First-principles data

Crystal & Symmetry & System & Functional & Volume [A^3/atom] & observed \\
\hline
cubic TaC & - & (111)-plane biaxial strain: -1.2% & HSE06 & 11 & unstrained TaC (Fm-3m): volume 11.04 Å³/atom (diffraction) \\
Pb4Ga4GeS12 & P-421c & +3.6% biaxial strain in the (001) plane & PET-OMAD-S (machine-learned potential) & 24 & unstrained Pb4Ga4GeS12 (P-421c): volume 23.43 Å³/atom (293 K, diffraction) \\